First-principles data

Nb₃Cu₂ in No. 139 was studied in r2SCAN, where its bulk modulus K equals 172 GPa.
Within r2SCAN, Zn₇Pt(O₂)₈ in No. 148 is found to have a bulk modulus K of 163 GPa.
Within r2SCAN, GdPd2Ga in Pnma is found to have a bulk modulus K of 115 GPa.
Zr₃Al₃C₅ in No. 194 was studied in r2SCAN, where its bulk modulus K equals 206 GPa. In experiments on it, the bulk modulus is 202 GPa (ceramic).
scheelite ScVO₄ was studied in r2SCAN+rVV10, where its bulk modulus K equals 179 GPa. Experiment gives ScVO4 (zircon, I41/amd) a bulk modulus of 178 GPa (300 K, high-pressure powder XRD).
Co28Al in I-43m was studied in r2SCAN, where its bulk modulus K equals 216 GPa.
K₂HgSnTe₄ in No. 121 was studied in r2SCAN, where its bulk modulus K equals 18 GPa.
Within r2SCAN, YHfZr₂N₄ in No. 65 is found to have a bulk modulus K of 242 GPa.
Within r2SCAN, CeIr₂B in No. 141 is found to have a bulk modulus K of 192 GPa.
Within r2SCAN, φ-Mn₃Al₁₀ is found to have a bulk modulus K of 103 GPa.
Within r2SCAN, BiTiRuO₆ in No. 149 is found to have a bulk modulus K of 149 GPa.
Within LDA, Ba₃O in No. 67 is found to have a bulk modulus K of 10 GPa.